Relaxed structures from a DFT study of B on Si's site in Si3N4 (P63/m); neutral

They can include metastable forms, forms that only their symmetry keeps from distorting, and reference structures, such as a clean host or a free molecule. Many lattices were held, and may come from another functional.

A supercell with the defect (1 B, 120 N and 89 Si atoms, net moment 1 μB), relaxed in r2SCAN:
210
Lattice="0 -13.1728 0 -11.408 -6.5864 0 0 0 -14.5277" pbc="T T T"
N -10.116 -17.759 -13.801
N -6.584 -15.353 -13.801
Si -9.801 -14.722 -13.801
Si -5.182 -14.329 -13.801
N -10.016 -12.997 -13.801
N -2.395 -12.979 -13.801
N -6.216 -11.2 -13.801
B -0.182 -10.61 -13.8
Si -7.807 -10.505 -13.801
N -0.018 -8.9 -13.8
N -10.39 -8.775 -13.801
N -7.61 -8.786 -13.801
N -2.819 -8.747 -13.801
Si -6.018 -8.11 -13.801
Si -1.415 -7.77 -13.8
Si -8.994 -7.743 -13.801
N -6.198 -6.386 -13.801
N -2.437 -4.627 -13.801
Si -4.023 -3.916 -13.801
N -3.804 -2.202 -13.801
Si -2.213 -1.522 -13.801
N -0.953 -10.983 -12.462
Si -9.241 -18.229 -12.379
N -7.625 -17.571 -12.361
Si -7.39 -15.862 -12.351
Si -10.026 -12.027 -12.352
Si -2.36 -11.991 -12.381
N -8.619 -11.013 -12.352
N -9.028 -6.789 -12.354
N -1.402 -6.806 -12.361
Si -1.593 -5.074 -12.354
N 0 -4.402 -12.352
N -1.376 -1.981 -12.35
N -8.975 -15.147 -12.348
N -5.215 -13.381 -12.348
Si -5.376 -11.655 -12.349
N -3.781 -10.982 -12.348
Si -11.2 -9.267 -12.349
Si -3.601 -9.267 -12.347
N -5.185 -8.563 -12.345
Si -6.24 -5.434 -12.35
N -4.833 -4.41 -12.346
N -11.404 -15.362 -10.976
Si -0.204 -10.511 -10.975
N -10.03 -17.785 -10.901
N -6.588 -15.352 -10.897
N -3.797 -15.364 -10.896
Si -9.806 -14.686 -10.901
Si -5.184 -14.329 -10.898
N -9.996 -12.967 -10.894
N -2.359 -12.948 -10.916
N -6.223 -11.201 -10.898
Si -7.811 -10.502 -10.9
N -10.391 -8.767 -10.898
N -7.611 -8.783 -10.899
N -2.789 -8.759 -10.897
Si -6.02 -8.106 -10.895
Si -8.992 -7.738 -10.903
Si -1.391 -7.742 -10.904
N -6.201 -6.381 -10.895
N -2.431 -4.63 -10.901
Si -4.013 -3.909 -10.899
Si -2.205 -1.505 -10.903
Si -9.2 -18.24 -9.452
Si -2.407 -12.005 -9.46
N -1.011 -10.974 -9.482
Si -7.396 -15.849 -9.444
N -8.984 -15.142 -9.446
N -5.21 -13.378 -9.444
Si -10.024 -12.013 -9.443
Si -5.39 -11.653 -9.444
N -8.619 -10.999 -9.444
N -3.799 -10.975 -9.444
Si -11.2 -9.258 -9.445
Si -3.596 -9.26 -9.443
N -5.18 -8.554 -9.442
N -9.019 -6.792 -9.446
N -1.403 -6.796 -9.45
Si -6.224 -5.429 -9.444
Si -1.591 -5.069 -9.446
N -7.606 -4.391 -9.444
N -4.821 -4.407 -9.443
N -0.001 -4.39 -9.445
N -1.376 -1.965 -9.446
N -10.035 -17.79 -7.995
N -3.8 -15.363 -7.99
N -6.591 -15.344 -7.991
Si -9.815 -14.686 -7.992
Si -5.184 -14.326 -7.991
N -9.997 -12.963 -7.99
N -2.378 -12.953 -7.998
N -6.227 -11.202 -7.99
Si -7.812 -10.496 -7.991
Si -0.208 -10.497 -8.009
N -10.391 -8.762 -7.991
N -7.606 -8.779 -7.99
N -2.787 -8.757 -7.991
N 0.001 -8.777 -8.01
Si -6.015 -8.101 -7.99
Si -8.989 -7.74 -7.992
Si -1.384 -7.741 -7.992
N -6.195 -6.376 -7.989
N -2.428 -4.622 -7.992
Si -4.011 -3.908 -7.991
Si -2.208 -1.508 -7.993
Si -9.202 -18.239 -6.537
N -7.609 -17.561 -6.537
Si -7.398 -15.845 -6.537
N -8.985 -15.14 -6.537
N -5.209 -13.377 -6.537
Si -10.024 -12.012 -6.537
Si -2.412 -12.008 -6.537
Si -5.391 -11.652 -6.537
N -8.62 -10.995 -6.537
N -3.8 -10.974 -6.537
N -1.012 -10.982 -6.537
Si -11.2 -9.257 -6.537
Si -3.594 -9.257 -6.537
N -5.178 -8.552 -6.537
N -9.018 -6.791 -6.537
N -1.405 -6.794 -6.537
Si -6.224 -5.426 -6.537
Si -1.59 -5.068 -6.537
N -4.821 -4.405 -6.537
N 0 -4.388 -6.537
N -1.376 -1.962 -6.537
N -10.035 -17.79 -5.079
N -3.8 -15.363 -5.084
N -6.591 -15.344 -5.083
Si -9.815 -14.686 -5.082
Si -5.184 -14.326 -5.083
N -9.997 -12.963 -5.084
N -2.378 -12.953 -5.076
N -6.227 -11.202 -5.083
Si -7.812 -10.496 -5.083
Si -0.208 -10.497 -5.064
N -10.391 -8.762 -5.083
N -7.606 -8.779 -5.083
N -2.787 -8.757 -5.083
N 0.001 -8.777 -5.063
Si -6.015 -8.101 -5.084
Si -8.989 -7.74 -5.082
Si -1.384 -7.741 -5.081
N -6.195 -6.376 -5.084
N -2.428 -4.622 -5.082
Si -4.011 -3.908 -5.083
Si -2.208 -1.508 -5.081
Si -9.2 -18.24 -3.621
Si -7.396 -15.849 -3.63
N -8.984 -15.142 -3.628
N -5.21 -13.378 -3.629
Si -10.024 -12.013 -3.631
Si -2.407 -12.005 -3.614
Si -5.39 -11.653 -3.629
N -8.619 -10.999 -3.629
N -3.799 -10.975 -3.63
N -1.011 -10.974 -3.591
Si -11.2 -9.258 -3.629
Si -3.596 -9.26 -3.631
N -5.18 -8.554 -3.631
N -9.02 -6.792 -3.627
N -1.403 -6.796 -3.624
Si -6.224 -5.429 -3.63
Si -1.591 -5.069 -3.627
N -7.606 -4.391 -3.63
N -4.821 -4.407 -3.63
N -0.001 -4.391 -3.629
N -1.376 -1.965 -3.628
N -10.03 -17.785 -2.173
N -6.588 -15.352 -2.176
N -3.797 -15.364 -2.178
Si -9.806 -14.686 -2.172
Si -5.184 -14.329 -2.176
N -9.996 -12.967 -2.18
N -2.359 -12.948 -2.158
N -6.223 -11.201 -2.175
Si -7.811 -10.502 -2.174
N -10.391 -8.767 -2.176
N -7.611 -8.783 -2.175
N -2.789 -8.759 -2.176
Si -6.02 -8.106 -2.178
Si -8.992 -7.738 -2.171
Si -1.391 -7.742 -2.17
N -6.201 -6.381 -2.179
N -2.431 -4.63 -2.172
Si -4.013 -3.909 -2.175
Si -2.205 -1.505 -2.171
N -11.405 -15.362 -2.097
Si -0.204 -10.511 -2.099
Si -9.241 -18.229 -0.694
N -7.625 -17.571 -0.712
Si -7.39 -15.862 -0.723
N -8.975 -15.147 -0.725
N -5.215 -13.381 -0.725
Si -10.026 -12.027 -0.722
Si -2.361 -11.991 -0.692
Si -5.376 -11.655 -0.725
N -8.619 -11.013 -0.721
N -3.781 -10.982 -0.725
Si -11.2 -9.268 -0.724
Si -3.601 -9.267 -0.726
N -5.185 -8.563 -0.729
N -9.028 -6.789 -0.719
N -1.402 -6.806 -0.712
Si -6.24 -5.434 -0.724
Si -1.593 -5.074 -0.719
N -4.833 -4.41 -0.727
N 0 -4.402 -0.722
N -1.376 -1.981 -0.724
N -0.953 -10.983 -0.612

A supercell with the defect (1 B, 48 N and 35 Si atoms, net moment 1 μB), relaxed in HSE06:
84
Lattice="3.7991 -6.5802 5.8041 -7.5982 0 5.8041 -3.7991 -6.5802 -5.8041" pbc="T T T"
N -2.788 -8.752 -2.175
N -6.162 -6.357 -2.198
N -2.425 -4.617 -2.176
N -4.821 -4.382 -0.772
Si -3.6 -9.256 -0.727
N -5.184 -8.552 -0.729
N -9.014 -6.782 -0.717
N -1.403 -6.795 -0.715
Si -6.22 -5.416 -0.743
Si -1.592 -5.063 -0.729
N -1.379 -1.979 -0.727
N -0.946 -10.976 -0.607
B -0.181 -10.618 0.728
N -0.015 -8.887 0.728
N -2.821 -8.733 0.727
Si -6.009 -8.093 0.726
Si -8.985 -7.733 0.73
Si -1.424 -7.749 0.725
N -6.178 -6.368 0.714
N -2.435 -4.621 0.72
Si -4.018 -3.908 0.7
N -3.801 -2.194 0.7
Si -2.211 -1.517 0.724
N -7.6 -8.771 0.755
Si -2.359 -11.978 2.145
N -0.949 -10.973 2.06
Si -5.372 -11.641 2.188
N -3.777 -10.97 2.179
Si -3.598 -9.259 2.181
N -5.184 -8.552 2.185
N -9.01 -6.784 2.18
N -1.402 -6.795 2.165
Si -6.227 -5.421 2.17
Si 1.392 -5.42 2.196
Si -9.229 -5.05 2.151
Si -1.592 -5.062 2.17
N -7.617 -4.393 2.166
N -4.822 -4.399 2.169
N 0 -4.393 2.175
Si -7.381 -2.685 2.178
Si 0.206 -2.676 2.176
N -1.38 -1.978 2.174
Si -0.205 -10.496 3.548
N 0.008 -8.761 3.534
N -6.213 -11.185 3.633
N -2.785 -8.753 3.629
Si -6.004 -8.09 3.637
Si 1.604 -8.078 3.63
Si -8.99 -7.73 3.631
Si -1.388 -7.733 3.622
N -6.185 -6.369 3.628
N -2.425 -4.621 3.626
Si -4.009 -3.907 3.63
N -6.581 -2.18 3.63
N -3.8 -2.188 3.632
Si -2.21 -1.505 3.621
Si -5.183 -1.148 3.634
Si -7.798 -10.502 3.71
N -7.599 -8.767 3.721
N 1.442 -6.355 3.653
Si -5.428 -11.629 5.111
N -3.815 -10.972 5.093
Si -3.583 -9.265 5.083
N -5.167 -8.546 5.083
N -1.407 -6.79 5.073
Si -6.214 -5.428 5.088
Si 1.441 -5.395 5.115
Si -1.575 -5.062 5.08
N -7.597 -4.394 5.083
N -4.809 -4.409 5.096
N 0.019 -4.39 5.079
Si -7.389 -2.679 5.08
N -6.307 -11.166 6.534
N -2.779 -8.756 6.532
Si -5.979 -8.111 6.537
Si -1.379 -7.732 6.53
N -6.193 -6.39 6.544
N 1.406 -6.384 6.531
N -2.413 -4.612 6.536
N -6.584 -2.179 6.531
Si -4 -3.909 6.559
N -5.165 -8.547 7.987
N -1.412 -6.788 7.984
N -4.807 -4.396 8.024

A supercell with the defect (1 B, 48 N and 35 Si atoms, net moment 1 μB), relaxed in PBEsol:
84
Lattice="3.8129 -6.6042 5.8211 -7.6259 0 5.8211 -3.8129 -6.6042 -5.8211" pbc="T T T"
N -2.787 -8.784 -2.184
N -6.184 -6.387 -2.206
N -2.441 -4.627 -2.18
N -4.849 -4.401 -0.77
Si -3.597 -9.286 -0.727
N -5.195 -8.592 -0.733
N -9.048 -6.793 -0.719
N -1.397 -6.818 -0.717
Si -6.251 -5.443 -0.745
Si -1.603 -5.084 -0.73
N -1.373 -1.994 -0.724
N -0.96 -10.999 -0.607
B -0.187 -10.578 0.73
N -0.022 -8.94 0.728
N -2.817 -8.76 0.728
Si -6.025 -8.132 0.727
Si -9.014 -7.751 0.73
Si -1.381 -7.804 0.726
N -6.207 -6.4 0.716
N -2.45 -4.634 0.722
Si -4.042 -3.923 0.704
N -3.813 -2.201 0.711
Si -2.212 -1.529 0.728
N -7.629 -8.802 0.751
N -0.961 -10.996 2.066
Si -2.362 -12.021 2.152
Si -5.395 -11.672 2.195
N -3.788 -11.009 2.186
Si -3.594 -9.289 2.184
N -5.193 -8.591 2.187
N -9.046 -6.794 2.182
N -1.393 -6.818 2.17
Si 1.389 -5.461 2.196
Si -6.258 -5.449 2.177
Si -9.273 -5.052 2.152
Si -1.603 -5.084 2.175
N -7.646 -4.408 2.172
N -4.85 -4.417 2.176
N 0 -4.415 2.181
Si -7.404 -2.692 2.183
Si 0.218 -2.692 2.183
N -1.377 -1.994 2.181
N -6.245 -11.216 3.642
Si -0.218 -10.528 3.564
N -2.786 -8.781 3.641
N 0.01 -8.79 3.593
Si -6.019 -8.132 3.643
Si 1.618 -8.118 3.645
Si -1.386 -7.751 3.636
Si -9.016 -7.746 3.636
N -6.212 -6.404 3.637
N -2.439 -4.633 3.636
Si -4.035 -3.923 3.642
N -6.596 -2.188 3.641
N -3.815 -2.196 3.646
Si -2.212 -1.519 3.632
Si -5.199 -1.143 3.646
Si -7.842 -10.536 3.714
N -7.627 -8.798 3.682
N 1.45 -6.386 3.668
Si -5.458 -11.655 5.13
N -3.831 -11.011 5.106
Si -3.593 -9.295 5.098
N -5.187 -8.59 5.097
N -1.409 -6.802 5.092
Si -6.243 -5.469 5.107
Si 1.45 -5.415 5.131
Si -1.584 -5.069 5.096
N -7.625 -4.417 5.099
N -4.838 -4.434 5.112
N 0.022 -4.404 5.094
Si -7.404 -2.695 5.096
N -6.338 -11.179 6.552
N -2.781 -8.785 6.551
Si -6.043 -8.188 6.555
Si -1.38 -7.751 6.552
N -6.231 -6.441 6.563
N 1.414 -6.412 6.551
N -2.426 -4.618 6.556
Si -4.026 -3.925 6.576
N -6.596 -2.191 6.551
N -5.185 -8.591 8.012
N -1.415 -6.802 8.009
N -4.837 -4.42 8.042
